DFT results

Experiment gives Sr5Ta4O15 (P-3m1) a band gap of 4.75 eV (powder).
Task: estimate the r²SCANh result for Sr5Ta4O15 (P-3m1).
Answer: calculated energy gap 4.39 eV